Zr3S5Te, sheet / r2SCAN / ionization energy: 6.27 eV
CuSiO3 [Pmma], Al substituting for Si, 25% Al / rVV10 (remark: not the ground state) / calculated widest gap near the Fermi level: 1.620 eV / calculated gap between filled and empty levels: 0.000 eV; vs observed: undoped CuSiO3 (dehydrated dioptase, R-3): band gap = 3.52 eV (powder, 300 K, UV-VIS reflectance)
rhombohedral V2NbTa2C5 [R-3m], neutral vanadium antisite on the Ta site, 40-atom simulation cell / r2SCAN / mean outward shift of the defect site's first shell of neighbours: -0.035 Å / largest shift of a host atom: 0.121 Å
K2CaSnO4 [P2/m], neutral Sn vacancy, 32-atom cell, from the pure elements / HSE06 (remark: doubtful: it includes the strain energy of another functional's geometry) / formation energy: 10.53 eV
trigonal ordered WSSe0.5Te0.5 [P3m1], I at the Te position (I_Te) (site 2 of 2), substitution level 1/6 / PBEsol (remark: doubtful) / net spin moment of the cell: 0.000 μB / largest spin moment on one atom: 0.000 μB
RhIn2 [P4/mmm], Pd substituting for Rh, 1 in 8 / MACE-MPA-0 (machine-learned potential) / substitution energy: 0.09 eV
Sc2Au3Ag [P4mm], (110) surface, 12.4 Å film / PBEsol / density of states within about 0.2 eV of the Fermi level: 0.549 states/eV per atom
YNiCu, (110) thin film, ca. 9 Å thick, in the ordered crystal's own setting / HSE06 / density of states within about 0.2 eV of the Fermi level: 0.419 states/eV per atom
triclinic Rb6In5GeAs6 [P-1], middle dopant pair / SCAN+rVV10 (remark: doubtful: it includes the strain energy of another functional's geometry) / interaction energy of the pair (negative for attraction): -0.038 eV
monoclinic Ti2V6C4AsP3 [Cm] / r2SCAN / energy of mixing from TiV3C2P2 and TiV3C2As2 in the P3m1 structure: 6.183 meV/atom
tetragonal ordered Hf0.5Ti0.5FeIrGa [P-4m2], Sn at the Ga position (Sn_Ga) (site 1 of 2), substitution level 1/8 / HSE06 / net spin moment of the cell: 1 μB / largest spin moment on one atom: 0.741 μB
monoclinic CoPtSe4 [P2/m], nanosheet, 1L / PBEsol / work function: 5.40 eV
tetragonal CaTi2Ir2 [I4/mmm], neutral native Ir interstitial (Ir_i), 25 atoms per supercell, pure elements as reference / HSE06 (remark: doubtful: it includes the strain energy of another functional's geometry) / formation energy: 0.77 eV
monoclinic IrRu4Ni3 [P2/m] / r2SCAN / volume: 12.7 Å³ per atom
monoclinic Al5NAs4 [Cm] / WC / calculated widest gap near the Fermi level: 0.579 eV / calculated gap between filled and empty levels: 0.579 eV
(11-20) rhombohedral CdAlSbSe surface [R3m], t_film = 10.8 Å / PET-OMAD-S (machine-learned potential) / surface energy: 0.44 J/m²
rhombohedral InSbSeTe2 [R-3m], nanosheet, 1L / HSE06+D3 / calculated smallest direct gap: 1.224 eV
Pt3Ni [Pmmm] / HSE06 / density of states within about 0.2 eV of the Fermi level: 0.543 states/eV per atom / spin polarisation near the Fermi level: -40.45 % / largest spin moment on one atom: 1.332 μB
tetragonal Hf5ScRu4Ga2 [I4/mmm] / r2SCAN / bulk modulus: 164 GPa
orthorhombic CaAuAl [Pnma], neutral Ca antisite on the Au site (Ca_Au), 24 atoms per supercell, pure elements as reference / rev-vdW-DF2 (remark: doubtful: it includes the strain energy of another functional's geometry) / formation energy: 3.54 eV
monoclinic ordered Ba0.5Sr1.5Cu [C2/m] / vdW-DF2 (remark: doubtful: it includes the strain energy of another functional's geometry) / formation energy: -0.19 eV per atom
MnWN2 [P63/mmc], Mo substituting for W, 1 in 8 / HSE06 / density of states within about 0.4 eV of the Fermi level: 0.124 states/eV per atom / spin polarisation near the Fermi level: 10.08 % / net spin moment of the cell: 39.74 μB / largest spin moment on one atom: 4.088 μB
monoclinic Ta3ReS6Se2 [Cm] / HSE06+D3(BJ) / density of states within about 0.4 eV of the Fermi level: 0.278 states/eV per atom
trigonal NbV2S6 [P-31m] / HSE06+D3(BJ) (remark: doubtful: it includes the strain energy of another functional's geometry) / formation energy: -1.14 eV per atom
(101) tetragonal Hf5MoRu4 surface [P4/mmm], t_film = 9.5 Å / r2SCAN / density of states within about 0.2 eV of the Fermi level: 0.544 states/eV per atom
monoclinic ordered Hg0.2Zn0.8S0.6Te0.4 [Cm] / r²SCAN+rVV10+SOC / calculated band gap: 0.97 eV
tetragonal Hf5MoSi4 [P4/m], neutral native Hf interstitial (Hf_i), 30-atom simulation cell / PBEsol / density of states within about 0.4 eV of the Fermi level: 0.509 states/eV per atom
BaSr2Sc2O6 [I4/mmm], neutral Sc-on-Sr antisite, 33-atom cell, from the pure elements / r²SCAN+D3(BJ)-ATM / formation energy: 0.91 eV
SrAuAs [P-6m2], Cu substituting for Au (site 2 of 2), 1 in 12 / PBEsol / density of states within about 0.4 eV of the Fermi level: 0.182 states/eV per atom
LaYO2, (11-20) thin film, ca. 13 Å thick, in the ordered crystal's own setting / PBEsol / work function: 2.39 eV
CoIn6Bi2 [P-62m] / LDA (remark: doubtful: it includes the strain energy of another functional's geometry) / formation energy: 0.07 eV per atom
half-Heusler ErNiSb [F-43m] / r2SCAN / magnetic moment: 1.00 μB per atom